{"formula": "HgBr2", "sg": "Cmc2_1, #36", "xc": "HSE06+D3", "volume [Å³/atom]": 31.3, "expt.": "volume 32.73 Å³/atom (diffraction)"}